Simulation summary

Formula; Symmetry; Case; Theory; Mean atomic volume [Å³/atom]; lab value
FeTiSi2; Pbam; spin-paired calculation; r²SCAN; 12.6; FeTiSi2 (Pbam): volume = 13.05 Å³/atom (diffraction)
Be4CdTe5; I-4m2; -; r2SCAN+rVV10; 24.6; -
BiLiCl4; P21/c; -; r²SCAN; 26.8; -
Zn2Ru8Si6H; Pm; spin-paired calculation; r²SCAN; 12.0; -
Li4Na2SbAs; I41/amd; -; HSE; 18.0; -
AlAgY2O5; P-6m2; -; r²SCAN; 13.8; -
Cr2Ba3S6; R-3c; -; r²SCAN; 23.9; -
AlInCdGeN4; Pc; -; r2SCAN+rVV10; 12.8; -